Task: estimate the SevenNet-0 (machine-learned potential) result for IrCo5 (Cm, no. 8).
Answer: cell volume per atom 11.4 Å³/atom

When GaN (P63mc) is measured, the volume is 11.52 Å³/atom (diffraction).
Task: estimate the r2SCAN meta-GGA result for zinc-blende GaN.
Answer: cell volume per atom 11.4 Å³/atom

Task: estimate the r2SCAN meta-GGA result for HfTiMnRh (P4mm, no. 99).
Answer: cell volume per atom 15.0 Å³/atom

Task: estimate the DFT (PBEsol) result for InGa2Al2P3Sb2 (C2, no. 5).
Answer: cell volume per atom 24.5 Å³/atom

Task: estimate the r2SCAN meta-GGA result for Cs2ZnSnSe4 (I-42m).
Answer: cell volume per atom 32.7 Å³/atom

Task: estimate the r2SCAN meta-GGA result for Mg2CdTe3 (Cc, no. 9).
Answer: cell volume per atom 34.3 Å³/atom

Task: estimate the DFT (PBEsol) result for Ca3Zn (Pnma, no. 62).
Answer: cell volume per atom 32.8 Å³/atom

Task: estimate the r2SCAN+D3(BJ) result for AsP2S6 (P-31m, no. 162).
Answer: cell volume per atom 18.8 Å³/atom